| Formula | Symmetry | System | Theory | Remark | Result | lab value |
|---|---|---|---|---|---|---|
| AgNiSi4 | P4/mmm, #123 | -2% (001) biaxial strain | SevenNet-0 (machine-learned potential) | - | volume per atom 16.3 Å3/atom | - |
| Bi3Sr4 | I-43d, #220 | - | PBEsol | - | volume per atom 36.1 Å3/atom | volume 36.81 Å³/atom (diffraction) |
| Cu3S2Se | P-6m2, #187 | -1.5% (0001) biaxial strain | PBEsol | - | mean density of states in a window of roughly ±0.4 eV centred on E_F 0.288 states/eV per atom; energy difference ΔE with respect to the unstrained lattice 5.808 meV per atom; direction-averaged in-plane stress σ_ip (positive for tension) -3.545 GPa | - |
| In2Cu3ScO6 | C2/m, #12 | uniaxial [010] strain of +1.5%, laterally clamped | PBEsol | - | calculated smallest direct gap 1.327 eV | - |
| AuCs2PBr6 | P4/mmm, #123 | - | rev-vdW-DF2 | - | mean density of states in a window of roughly ±0.2 eV centred on E_F 0.144 states/eV per atom | - |
| ZnCrFeO4 | Imma | - | PBE+U | - | length of lattice vector a 6.005 Å; lattice parameter b 6.030 Å; unit-cell edge length c 8.493 Å | - |
| Ge3Si5 | P3m1, #156 | -1% (0001) biaxial strain | PBEsol | without LO-TO splitting | highest-frequency Γ mode without LO–TO splitting 493 cm⁻¹ | - |
| Sr2ScNbO6 | Amm2 | - | PBEsol0 | - | calculated bandgap 3.62 eV | - |
| cubic thallium monoiodide | Pm-3m, #221 | - | B3PW91 | - | calculated bandgap 2.21 eV | TlI (Cmcm): band gap 2.79 eV |
| Ge3Si3N8 | R3, #146 | - | PBEsol+D3 | doubtful: it includes the strain energy of another functional's geometry | ΔH_f -0.79 eV atom⁻¹ | - |
| cubic BaTiO3 | Pm-3m | -3% biaxial strain in the (111) plane, other dimensions held | GLLB-SC | - | calculated smallest direct gap 3.699 eV | unstrained BaTiO3 (Pm-3m): band gap 3.41 eV (thermal gap from high-temperature equilibrium conductivity (above 600 C), conductivity minimum vs PO2) |
| RbO4I | F-43m | at 3 GPa | AM05 | - | volume per atom 21.1 Å3/atom | RbO4I (I41/a) at ambient pressure: volume 19.04 Å³/atom (diffraction) |
| Ga4Se3S | P3m1, #156 | -1.2% (0001) biaxial strain | PBE+D3(BJ) | - | lattice strain Δd/d_0 of the (0001) planes 0.715 % | - |
| Ga2In4P3As3 | Cm, #8 | +3% (001) biaxial strain | PET-OMat-S+D3(BJ) (machine-learned potential) | - | energy difference ΔE with respect to the unstrained lattice 17.38 meV per atom; direction-averaged in-plane stress σ_ip (positive for tension) 3.559 GPa | - |
| Li2CdMn3O8 | R-3m | +3% biaxial strain in the (11-20) plane | MACE-MPA-0 (machine-learned potential) | - | volume per atom 12.4 Å3/atom | - |
| Lu | P63/mmc | - | PBEsol | without LO-TO splitting | highest-frequency Γ mode without LO–TO splitting 127 cm⁻¹ | - |
| NbMnO4 | I-4m2, #119 | - | MACE-MPA-0 (machine-learned potential) | doubtful: it relaxed to a cell whose proportions differ from the given one's by over 8% | volume per atom 13.0 Å3/atom | - |
| SnGe3 | P-4m2, #115 | +2% (100) biaxial strain | PET-OMAD-S (machine-learned potential) | without LO-TO splitting | highest-frequency Γ mode without LO–TO splitting 250 cm⁻¹ | - |
| AlGaLa2O6 | P4/mmm, #123 | - | MACE-MPA-0 (machine-learned potential) | without LO-TO splitting | highest-frequency Γ mode without LO–TO splitting 649 cm⁻¹ | - |
| β-disodium disulfide | - | - | GLLB-SC | - | calculated smallest direct gap 2.808 eV | - |
| Pd2CoNi | P-6m2 | - | PBEsol | - | mean Fermi speed 2.558 10⁵ m/s; maximum atom-resolved spin moment 1.943 Bohr magnetons; Drude ħω_p (rms average over x, y and z) 5.878 eV; ab-plane unscreened plasma frequency 6.080 eV; Drude plasma energy ħω_p along the c axis 5.452 eV; orientation-averaged ρλ product 6.656 10⁻¹⁶ Ω m² | - |
| FeRuBi2O6 | R3, #146 | uniaxial strain ∥ [0001]: +1.5% | PBE | - | length of lattice vector a 5.645 Å; unit-cell edge length c 14.04 Å; ρ 8.625 g/cm³; mean nearest-neighbor separation 2.084 Å; d_min(Fe–first shell) 1.978 Å; maximum first-shell bond length around iron 2.195 Å | - |
| Ru2Gd | Fd-3m, #227 | - | LDA | - | mean density of states in a window of roughly ±0.2 eV centred on E_F 1.026 states/eV per atom; spin polarization around the Fermi energy 20.80 %; maximum atom-resolved spin moment 6.787 Bohr magnetons | - |
| simple cubic elemental bismuth | - | - | MACE-MPA-0 (machine-learned potential) | - | volume per atom 35.1 Å3/atom | Bi (R-3m): volume 34.99 Å³/atom (4 K, diffraction) |